Simulation summary

## NaCl-type NdBi, NM calculation
r2SCAN results
volume: 34 Å³ per atom
experiment: NdBi (Fm-3m): volume = 33.14 Å³/atom (diffraction)

## BaLa$_{2}$BeO$_{5}$ (P2$_{1}$/c, #14)
r2SCAN results
incompressibility: 121 GPa

## Ce$_{3}$Zn$_{4}$Si$_{4}$ (Immm, #71)
r2SCAN results
calculated density: 6.06 g/cm^3
decomposition energy (negative if stable): 9 meV per atom
cohesive energy per atom: 3.91 eV per atom
electronic density of states at the Fermi level N(E$_{F}$): 0.47 per eV per atom

## Hf$_{6}$Ni$_{8}$Be$_{15}$ (Fm$\bar{3}$m, #225)
PBEsol results
calculated density: 8.67 g/cm^3
decomposition energy (negative if stable): -11 meV per atom
electronic density of states at the Fermi level N(E$_{F}$): 0.59 per eV per atom

## Ba3Ag2S4 (C2/m)
r2SCAN results
volume: 27 Å³ per atom

## BaSn$_{3}$O$_{4}$ (P$\bar{6}$2c, #190), neutral vacancy on the tin sublattice, Sn-rich growth conditions
r2SCAN results
defect formation energy: 3.7 eV

## Cu2MnTe3 (P21/m)
r2SCAN results
incompressibility: 22 GPa

## Ta$_{3}$Ga$_{2}$N (P4$_{1}$32, #213)
PBEsol results
net magnetization: 0.0 μB/atom

## lead technetium selenide (Pb31TcSe32) (No. 139)
r2SCAN+rVV10 results
shear modulus G: 30 GPa
modulus of elasticity: 76 GPa

## FeVO$_{4}$-I
r2SCAN+U results
shear modulus G: 43 GPa
modulus of elasticity: 113 GPa

## Zr4O (R-3)
r2SCAN results
calculated electronic band gap: 0.0 eV

## Ag$_{2}$GeTeS$_{2}$ (Cmc2$_{1}$, #36)
r2SCAN+rVV10 results
surface energy weighted by Wulff facet area fractions: 0.38 J m⁻²
proportion of the equilibrium particle surface occupied by the dominant facet type: 24 %
flatness of the crystal's equilibrium form: 1.044